Experimentally, AgInW2O8 (P2/c) has a band gap of 3.12 eV (nanostructure, UV-vis diffuse reflectance). HSE06 hybrid DFT gives monoclinic AgInW2O8 (P2/c, No. 13) a calculated least direct gap of 3.92 eV, a calculated band gap with spin-orbit coupling of 3.77 eV, a density of 7.79 g/cm³ and an energy above competing phases of 7 meV/atom.